Q: What does HISS give for the P<sub>Ga</sub> defect in chalcopyrite GaCuS<sub>2</sub> (1/8 substitution)?
A: The calculated widest gap in the density of states around E<sub>F</sub> is 2.091 eV and the calculated E<sub>LUMO</sub> − E<sub>HOMO</sub> is 2.091 eV.
Measurements on undoped GaCuS2 (I-42d) find a band gap of 2.5 eV (10 K, free-exciton photoluminescence).

Task: estimate the HSE06 result for a neutral Rb interstitial in CsRbTe3 (Cc) (30-atom cell).
Answer: calculated widest gap in the density of states around E<sub>F</sub> 0.922 eV and calculated E<sub>LUMO</sub> − E<sub>HOMO</sub> 0.000 eV

Q: What does HSE06 give for the Mg<sub>Zn</sub><sup>0</sup> defect (next to 1 S and 3 Te) in trigonal Zn<sub>2</sub>MgS<sub>2</sub>Te (P3m1, No. 156) (54-atom simulation cell)?
A: The calculated widest gap in the density of states around E<sub>F</sub> is 1.535 eV and the calculated E<sub>LUMO</sub> − E<sub>HOMO</sub> is 1.535 eV.

Task: estimate the r2SCAN0 result for the Bi<sub>Ca</sub> defect in tetragonal PdCaF<sub>4</sub> (I4/mcm, No. 140) (1/4 substitution) (remark: doubtful).
Answer: calculated widest gap in the density of states around E<sub>F</sub> 1.693 eV

Task: estimate the M06-HF result for the V<sub>Fe</sub><sup>0</sup> defect in monoclinic FeRuP<sub>4</sub> (P2/m, No. 10) (24-atom simulation cell) (remark: doubtful).
Answer: calculated widest gap in the density of states around E<sub>F</sub> 3.319 eV and calculated E<sub>LUMO</sub> − E<sub>HOMO</sub> 3.319 eV

Task: estimate the HSE12 result for the P<sub>In</sub> defect in InAs (1/16 substitution).
Answer: calculated widest gap in the density of states around E<sub>F</sub> 0.644 eV and calculated E<sub>LUMO</sub> − E<sub>HOMO</sub> 0.644 eV
In experiments on undoped InAs (sphalerite, F-43m), the band gap is 0.36 eV (at Γ).

Q: What does HSE06 give for rhombohedral CdThNAs (R-3m, No. 166)?
A: The calculated widest gap in the density of states around E<sub>F</sub> is 1.111 eV and the calculated E<sub>LUMO</sub> − E<sub>HOMO</sub> is 1.111 eV.

Q: What does r²SCAN give for the Br<sub>Cl</sub> defect (next to 1 Au) in double perovskite AuAgCs<sub>2</sub>Cl<sub>6</sub> (I4/mmm, No. 139) (1/18 substitution)?
A: The calculated widest gap in the density of states around E<sub>F</sub> is 1.783 eV and the calculated E<sub>LUMO</sub> − E<sub>HOMO</sub> is 0.640 eV.

Task: estimate the HSE06 result for trigonal LuLaCs<sub>2</sub>S<sub>4</sub> (P-3m1, No. 164).
Answer: calculated widest gap in the density of states around E<sub>F</sub> 3.173 eV and calculated E<sub>LUMO</sub> − E<sub>HOMO</sub> 3.173 eV

Task: estimate the r²SCAN result for the Pb<sub>In</sub> defect in a sheet of ordered In<sub>0.5</sub>Ga<sub>0.5</sub>Te (1/9 substitution).
Answer: calculated widest gap in the density of states around E<sub>F</sub> 0.854 eV and calculated E<sub>LUMO</sub> − E<sub>HOMO</sub> 0.266 eV

Task: estimate the HSE06 result for a neutral Hf-on-Sn antisite (site 1 of 2) in HfSn2GeO8 (Cm) (36-atom cell).
Answer: calculated widest gap in the density of states around E<sub>F</sub> 4.498 eV and calculated E<sub>LUMO</sub> − E<sub>HOMO</sub> 4.498 eV

Q: What does HSE06 give for a neutral Mg-on-In antisite (site 1 of 2) in MgIn2GeO6 (R3) (40-atom cell)?
A: The calculated widest gap in the density of states around E<sub>F</sub> is 3.509 eV, the calculated E<sub>LUMO</sub> − E<sub>HOMO</sub> is 0.000 eV, the net spin magnetic moment per cell is 1 μ_B and the highest spin magnetic moment among all atomic sites is 0.139 μ_B.

Q: What does HISS give for NiPSe3 (C2/m) (remark: not the ground state)?
A: The calculated widest gap in the density of states around E<sub>F</sub> is 2.181 eV, the calculated E<sub>LUMO</sub> − E<sub>HOMO</sub> is 2.181 eV and the highest spin magnetic moment among all atomic sites is 1.547 μ_B.
In the lab, NiPSe3 (C2/m) shows an optical gap of 1.2 eV.

Task: estimate the vdW-DF-cx result for a neutral I vacancy (site 3 of 3) in Ca2PbI6 (R-3m) (36-atom cell).
Answer: calculated widest gap in the density of states around E<sub>F</sub> 1.489 eV and calculated E<sub>LUMO</sub> − E<sub>HOMO</sub> 0.202 eV

Task: estimate the HSE06 result for Al6PAsSb4 (P1).
Answer: calculated widest gap in the density of states around E<sub>F</sub> 1.483 eV and calculated E<sub>LUMO</sub> − E<sub>HOMO</sub> 1.483 eV

Task: estimate the PBEsol result for the Co<sub>Ga</sub> defect (4-fold site) in orthorhombic Ga<sub>2</sub>Ca<sub>2</sub>O<sub>5</sub> (Ima2, No. 46) (25% Co-doped) (remark: doubtful).
Answer: calculated widest gap in the density of states around E<sub>F</sub> 0.500 eV

Q: What does HSE06 give for Mo substituting for Re (site 2 of 3) in Cs4Re6Se13 (C2/c) (1 in 12)?
A: The calculated widest gap in the density of states around E<sub>F</sub> is 1.813 eV and the calculated E<sub>LUMO</sub> − E<sub>HOMO</sub> is 0.000 eV.

Q: What does HSE06 give for the Sb<sub>Si</sub> defect in monoclinic MgNa<sub>4</sub>Si<sub>2</sub>Se<sub>6</sub> (C2, No. 5) (1/4 substitution)?
A: The calculated widest gap in the density of states around E<sub>F</sub> is 1.625 eV and the calculated E<sub>LUMO</sub> − E<sub>HOMO</sub> is 0.000 eV.
Experiment gives undoped MgNa4Si2Se6 (monoclinic, C2) a band gap of 2.85 eV.

Task: estimate the LDA result for cubic SnFeNbLi (F-43m, No. 216).
Answer: calculated widest gap in the density of states around E<sub>F</sub> 0.609 eV and calculated E<sub>LUMO</sub> − E<sub>HOMO</sub> 0.609 eV

Q: What does HSE06 give for the F<sub>O</sub> defect (5-fold site) in trigonal CrLiRbO<sub>4</sub> (P31c, No. 159) (4.17% F-doped) (remark: doubtful)?
A: The calculated widest gap in the density of states around E<sub>F</sub> is 2.566 eV.

Task: estimate the HSE06 result for the Pd<sub>Ir</sub> defect in rhombohedral IrTe<sub>6</sub>Br<sub>3</sub> (R-3c, No. 167) (1/4 substitution).
Answer: calculated widest gap in the density of states around E<sub>F</sub> 1.267 eV and calculated E<sub>LUMO</sub> − E<sub>HOMO</sub> 0.000 eV

Task: estimate the HSE06 result for the V<sub>Nb</sub><sup>0</sup> defect in trigonal Nb<sub>2</sub>MnBa<sub>3</sub>O<sub>9</sub> (P-3m1, No. 164) (30-atom simulation cell) (remark: doubtful).
Answer: calculated widest gap in the density of states around E<sub>F</sub> 1.543 eV

Q: What does HSE06 give for Cd3InAlO6 (R3m)?
A: The calculated widest gap in the density of states around E<sub>F</sub> is 1.472 eV and the calculated E<sub>LUMO</sub> − E<sub>HOMO</sub> is 1.472 eV.

Q: What does TASK give for Ba2MgAs2 (Cmc21)?
A: The calculated widest gap in the density of states around E<sub>F</sub> is 1.920 eV and the calculated E<sub>LUMO</sub> − E<sub>HOMO</sub> is 1.920 eV.